Computed values

Calculations on ordered Sc₀.₅In₀.₅N (Cmmm, no. 65) with r²SCAN yield a theoretical lowest direct band-gap energy E_dir of 1.829 eV.
Calculations on NaAlSe2 (C2) (+2.4% uniaxial strain along [010], other dimensions held) with LMBJ (remark: doubtful: the run may have ended in a false, metastable or unconverged electronic or spin state) yield a theoretical lowest direct band-gap energy E_dir of 5.137 eV.
With r2SCAN+D3(BJ)-ATM, we obtain for AgCuGa₂Se₄ (I-42m, no. 121) (lattice fixed to that of AgCuAl₂Se₄) a theoretical lowest direct band-gap energy E_dir of 0.228 eV.
Calculations on ordered Sc₀.₂Al₀.₈N (I-4m2, no. 119) with DD-PBE0 yield a theoretical lowest direct band-gap energy E_dir of 4.265 eV. When Sc0.2Al0.8N (wurtzite, P63mc) is measured, the band gap is 5.4 eV (film, optical absorption).
Calculations on HgZn₄Se₂Te₃ (R3m, no. 160) (uniaxial strain ε = +1.2% along [11-20]) with GW (G₀W₀@r2SCAN) yield a theoretical lowest direct band-gap energy E_dir of 0.645 eV.
Calculations on ordered AlP₀.₅Sb₀.₅ (R3m, no. 160) with HSE yield a theoretical lowest direct band-gap energy E_dir of 1.107 eV.
Calculations on Ca2HgP2 (I4/mmm) (on the lattice of Sr2HgP2) with HSE yield a theoretical lowest direct band-gap energy E_dir of 1.814 eV.
With OFR2, we obtain for Cu2ZnGeS2Se2 (Fmm2) (on the lattice of Cu2ZnSiS2Se2) a theoretical lowest direct band-gap energy E_dir of 0.278 eV. As measured, Cu2ZnGeS2Se2 (alloy, I-4) has a band gap of 1.69 eV (film, external quantum efficiency edge).
With PBE0+SOC, we obtain for CdTe (P3m1) a theoretical lowest direct band-gap energy E_dir of 1.942 eV. When CdTe (F-43m) is measured, the band gap is 1.47 eV (300 K).
With HSE, we obtain for zinc-blende ZnSe (F-43m) (+2% biaxial strain in the (110) plane) a theoretical lowest direct band-gap energy E_dir of 2.178 eV. Measurements on unstrained ZnSe (F-43m) find a band gap of 2.58 eV (298 K).
With HSE, we obtain for monoclinic aluminium niobate (-2% biaxial strain parallel to (001)) a theoretical lowest direct band-gap energy E_dir of 5.386 eV.
Calculations on RaMgBiH (P3m1, no. 156) with DD-r2SCANH yield a theoretical lowest direct band-gap energy E_dir of 2.519 eV.
Calculations on Cu₂InGaTe₄ (I-42m, no. 121) (+1% biaxial strain parallel to (001)) with HSE yield a theoretical lowest direct band-gap energy E_dir of 0.751 eV, a strain energy E_s of 1.198 meV per atom and a half-trace of the in-plane stress tensor (compression negative) of 0.650 GPa. Experimentally, Cu2InGaTe4 (alloy, I-42d) has a band gap of 1.27 eV (film, optical absorption).
Calculations on BaBSe₃ (P1, no. 1) (lattice fixed to that of BaBS₃) with r2SCAN0 yield a theoretical lowest direct band-gap energy E_dir of 2.627 eV.
Calculations on Cu3PSSe3 (Cm) with PBE0 yield a theoretical lowest direct band-gap energy E_dir of 2.187 eV.
Calculations on trihafnium tetranitride (C2/m, no. 12) with LDA yield a theoretical lowest direct band-gap energy E_dir of 0.857 eV. Experiment gives Hf3N4 (I-43d) a band gap of 1.8 eV (at an unstated temperature, by x-ray absorption and emission).
With LDA, we obtain for Rb₂PdH₆ (Fm-3m, no. 225) (uniaxial strain ε = -1.6% along [110]) a theoretical lowest direct band-gap energy E_dir of 3.144 eV.
Calculations on ScSeF (P4/nmm) with LDA+SOC yield a theoretical lowest direct band-gap energy E_dir of 0.334 eV.
Calculations on HgCd₄SeTe₄ (R3m, no. 160) (+0.75% biaxial strain parallel to (0001)) with r²SCAN yield a theoretical lowest direct band-gap energy E_dir of 0.401 eV.
With r2SCANh, we obtain for Cd₃ZnS₂Te₂ (P3m1, no. 156) (under 1.5 GPa) a theoretical lowest direct band-gap energy E_dir of 1.083 eV.
With HISS, we obtain for CoAsO4 (C2/m) (+2.4% biaxial strain in the (100) plane) a theoretical lowest direct band-gap energy E_dir of 5.157 eV.
With revPBE0, we obtain for K₂NaInF₆ (I4/m, no. 87) a theoretical lowest direct band-gap energy E_dir of 8.470 eV.
Calculations on BaAsBS₄ (C2/m, no. 12) with HSE yield a theoretical lowest direct band-gap energy E_dir of 3.193 eV.
Calculations on GaAl₂Sb₃ (P3m1, no. 156) (under 8 GPa) with HSE yield a theoretical lowest direct band-gap energy E_dir of 1.717 eV.
With HSE, we obtain for BSi₂As (I-42d, no. 122) a theoretical lowest direct band-gap energy E_dir of 0.653 eV.
Calculations on kesterite copper zinc tin selenide (I-4, no. 82) ([110]–[001] shear strain: +3%) with HISS yield a theoretical lowest direct band-gap energy E_dir of 1.368 eV, a strain energy E_s of 2.603 meV per atom and a shear component of the stress tensor of 1.198 GPa. Measurements on unstrained Cu2ZnSnSe4 (I-4) find a band gap of 1.0 eV (direct).
Calculations on Rb₂K₃AuO₂Te (Pmm2, no. 25) with RS-DDH yield a theoretical lowest direct band-gap energy E_dir of 3.649 eV.
With HSE, we obtain for Ca₄Bi₆O₁₃ (Amm2, no. 38) (under 10 GPa) a theoretical lowest direct band-gap energy E_dir of 2.837 eV. Experiment gives Ca4Bi6O13 (Amm2) at ambient pressure a band gap of 2.82 eV (powder, diffuse reflectance).
Calculations on potassium hydride (Pm-3m, no. 221) (lattice fixed to that of RbH) with HSE yield a theoretical lowest direct band-gap energy E_dir of 4.500 eV.
Calculations on ordered In₀.₇₅Ga₀.₂₅P (P-4m2, no. 115) with GW (G₀W₀@HSE06) yield a theoretical lowest direct band-gap energy E_dir of 1.721 eV. When In0.75Ga0.25P (P63mc) is measured, the band gap is 1.6 eV (nanostructure, 10 K, photoluminescence assigned to band-to-band emission).
With HSE, we obtain for zinc(II) oxide (I4cm, no. 108) ((110)-plane biaxial strain: -4.5%, cell clamped out of plane) a theoretical lowest direct band-gap energy E_dir of 2.843 eV. As measured, unstrained ZnO (P63mc) has a band gap of 3.4 eV (298 K).
Calculations on Al₅PAsSb₃ (Imm2, no. 44) (under 3 GPa) with evGW0@r2SCAN yield a theoretical lowest direct band-gap energy E_dir of 1.668 eV.